[RPBE] Si₅P₆O₂₅ in R3̄, neutral vacancy on the Si sublattice (V_Si) (site 3 of 3), 36-atom host supercell: net spin moment of the cell = 4 μB, largest spin moment on one atom = 0.686 μB
[DFT (PBEsol)] nantokite (cuprous chloride), (110) slab, 13.1 Å thin film: electron affinity = 4.17 eV
[DFT (r2SCAN)] ordered Mg₀.₅Cd₀.₅Te in P3m1: lattice constant a = 4.604 Å, lattice constant c = 22.56 Å
[DFT (PBEsol)] ilmenite-type sodium niobium oxide, (101̄1) slab, 8.9 Å thin film: surface energy = 0.69 J/m2
[rev-vdW-DF2] HfSTe in P3m1, 2D slab, layer number N = 1: cleavage energy = 0.39 J/m2
[DFT-LDA] ordered MoS₁.₅Se₀.₅ in P2₁/m, 2D slab, 2-layer (remark: doubtful): mean electron mass = 0.63 m_e
[vdW-DF-cx] Si2AsP in Cm, sheet, 2 layers (remark: doubtful): electron affinity = 4.21 eV
[PBEsol+U] CuAlO2 in Pna21, (100) surface, 10.4 Å film: electron affinity = 4.17 eV
[DFT (PBE)] MnS (manganese monosulfide) in Cmc2₁, neutral Mn self-interstitial (Mnᵢ), 32-atom supercell, S-rich conditions: defect formation energy = 2.97 eV
[DFT (PBEsol)] CaMgCo₄S₈ in F4̄3m: energy of mixing from MgCo2S4 and CaCo2S4 in the Fd-3m structure = 6.303 meV/atom
[WC] InGa₂P₃ in Cmc2₁, (110) slab, 11.6 Å thin film (remark: doubtful: it includes the strain energy of another functional's geometry): surface energy = 0.69 J/m2
[PBE+D3(BJ)] HfSnSe₄ in C2/m: volume = 25.1 Å³/atom
[DFT-LDA] C14 ZrMn₂ (remark: doubtful: it includes the strain energy of another functional's geometry): energy of formation = -0.23 eV/atom; vs lab value: formation enthalpy -74.1 kJ/mol (powder, high-temperature direct synthesis calorimetry)
[DFT (r2SCAN)] GeHf₃Sn₂N₈ in Pm (remark: doubtful: it includes the strain energy of another functional's geometry): energy of formation = -0.76 eV/atom
[MS2] CeRh₂P₂ in P4/nmm, (100) slab, 8.2 Å thin film (remark: doubtful): work function = 3.84 eV
[DFT (PBEsol)] Ru₅Rh₂ in C2/m, (100) slab, 13.2 Å thin film: surface energy = 3.10 J/m2